At the r2SCAN level, RbMg13 (Fm-3c) shows an average volume per atom of 27 Å^3/atom.

At the r2SCAN level, Zr3NbN (Pm-3m) shows an average volume per atom of 18 Å^3/atom.

According to r2SCAN, AlTa (#166) has an average volume per atom of 16 Å^3/atom.

According to r2SCAN, In2PtRu2Hf (#123) has an average volume per atom of 17 Å^3/atom.

According to r2SCAN, 4H-ZnS has an average volume per atom of 20 Å^3/atom. Experimentally, it has a volume of 19.81 Å³/atom (4-layer polytype, diffraction).

At the r²SCAN+rVV10 level, Al2MgTe4 (#227) shows an average volume per atom of 29 Å^3/atom.

At the r2SCAN level, Ta6LiC6F2 (#51) shows an average volume per atom of 11 Å^3/atom.

According to PBEsol, ZrWSi (P-62m) has an average volume per atom of 16 Å^3/atom.

At the r2SCAN level, MgGd3O (#221) shows an average volume per atom of 23 Å^3/atom.

According to r2SCAN, Sr4PbTi3O12 (Cm) has an average volume per atom of 13 Å^3/atom.

According to r2SCAN, WTi2B2 (#65) has an average volume per atom of 12 Å^3/atom.

At the r2SCAN level, Fe5Co4Al (P4/mmm) shows an average volume per atom of 12 Å^3/atom.

According to r2SCAN, Os2DySiC (#63) has an average volume per atom of 15 Å^3/atom.

At the r2SCAN level, InZn2SbO6 (#146) shows an average volume per atom of 11 Å^3/atom.